monoclinic ZrSnSe4 in P2/m, No. 10, Bi_{Se} defect (next to 2 Sn and 1 Zr), site fraction 1/16
functional: PBE+D3(BJ)
DOS near EF (about ±0.4 eV): 0.284 states/eV per atom

beta-AlGaO3, (100) slab, 17.7-Å-thick slab
functional: HSE06@PBE
calculated minimum direct band gap: 5.159 eV
experimental value: AlGaO3 (alloy, R-3c): band gap = 6.45 eV (film, XPS energy-loss onset)

tetragonal NaZnP in P4/nmm, No. 129, (100) slab, 10.0-Å-thick slab
functional: HSEsol
E_vac − E_CBM: 2.95 eV

orthorhombic La2NCl3 in Ibam, No. 72, N_{i}⁰ defect, 24-atom cell, μi = μi(pure element)
functional: PBEsol+D3
remark: doubtful: it includes the strain energy of another functional's geometry
E_form: 1.51 eV